Simulation summary

hawleyite (CdS) was studied in PBE, where its mass density equals 4.606 g/cc, its average distance from each atom to its closest neighbor equals 2.567 angstrom, its a-axis length equals 5.928 angstrom and its average distance from the S site to its 4 nearest neighbors equals 2.567 angstrom. As measured, it has a density of 4.82 g/cm³ (cubic) and a = 5.832 Å (X-ray diffraction). Within PBE, AgO2Y (P-6m2) (started as P3m1) is found to have a mass density of 5.821 g/cc, an average distance from each atom to its closest neighbor of 2.321 angstrom, an a-axis length of 4.021 angstrom, a cell length c of 4.662 angstrom and a shortest interatomic distance involving Ag of 2.321 angstrom. Sn2Ti2SSe7 (P3m1) was studied in rev-vdW-DF2, where its mass density equals 5.347 g/cc, its average distance from each atom to its closest neighbor equals 2.627 angstrom, its a-axis length equals 3.691 angstrom, its cell length c equals 24.16 angstrom and its average distance from the Ti site to its 6 nearest neighbors equals 2.569 angstrom. Within PBE+D3(BJ), GaS2Tl (P-6m2) is found to have a mass density of 5.722 g/cc, an average distance from each atom to its closest neighbor of 2.484 angstrom, an a-axis length of 3.779 angstrom, a cell length c of 15.87 angstrom and an average distance from the Tl site to its 4 nearest neighbors of 2.637 angstrom. Measurements on GaS2Tl (C2/c) find a density of 5.72 g/cm³ (single crystal, 293 K). GaInSe2Te (P3m1) was studied in r2SCAN+D3(BJ), where its mass density equals 6.144 g/cc, its average distance from each atom to its closest neighbor equals 2.706 angstrom, its a-axis length equals 3.915 angstrom, its cell length c equals 28.72 angstrom and its average distance from the In site to its 6 nearest neighbors equals 2.811 angstrom. OZn (R3m) was studied in PBEsol, where its mass density equals 5.740 g/cc, its average distance from each atom to its closest neighbor equals 1.969 angstrom, its a-axis length equals 3.221 angstrom, its cell length c equals 39.29 angstrom and its average distance from the O site to its 4 nearest neighbors equals 1.970 angstrom. In experiments on OZn (phase not stated), the density is 5.68 g/cm³ (single crystal, hexagonal, class 6mm). Within r²SCAN, C2GePb3 (P3m1) is found to have a mass density of 8.639 g/cc, an average distance from each atom to its closest neighbor of 2.419 angstrom, an a-axis length of 3.769 angstrom, a cell length c of 22.44 angstrom and an avg. 1NN shell distance (Pb site) of 2.458 angstrom. Within LDA, MoO6Te (P4/mbm) is found to have a mass density of 5.258 g/cc, an average distance from each atom to its closest neighbor of 1.885 angstrom, an a-axis length of 5.178 angstrom, a cell length c of 7.527 angstrom and an average distance from the Te site to its 5 nearest neighbors of 1.899 angstrom. Hg4SSeTe2 (Cm) was studied in PBEsol, where its mass density equals 7.865 g/cc, its average distance from each atom to its closest neighbor equals 2.643 angstrom, its a-axis length equals 14.73 angstrom, its cell length b equals 4.433 angstrom, its cell length c equals 7.676 angstrom and its β angle of the conventional unit cell equals 100.1 deg. HfTiTa2O8 (C222) was studied in PBEsol, where its mass density equals 7.684 g/cc, its average distance from each atom to its closest neighbor equals 2.007 angstrom, its a-axis length equals 5.581 angstrom, its cell length b equals 9.918 angstrom, its cell length c equals 5.594 angstrom and its average distance from the Ta site to its 6 nearest neighbors equals 2.006 angstrom. InNi2Ti (Fm-3m) (+1.5% biaxial strain in the (001) plane) was studied in r²SCAN, where its mass density equals 8.225 g/cc, its average distance from each atom to its closest neighbor equals 2.639 angstrom, its smallest first-neighbour distance of indium equals 2.639 angstrom, its maximum distance from In to its first-shell neighbors equals 2.639 angstrom and its (001) out-of-plane strain equals -1.930 %. CoFe (Cmmm) was studied in PBEsol, where its mass density equals 8.760 g/cc, its average distance from each atom to its closest neighbor equals 2.410 angstrom, its a-axis length equals 2.778 angstrom, its cell length b equals 3.976 angstrom, its cell length c equals 3.940 angstrom and its shortest interatomic distance involving Co equals 2.410 angstrom. Experimentally, CoFe (wairauite, Pm-3m) has a density of 8.23 g/cm³ (calculated from X-ray cell).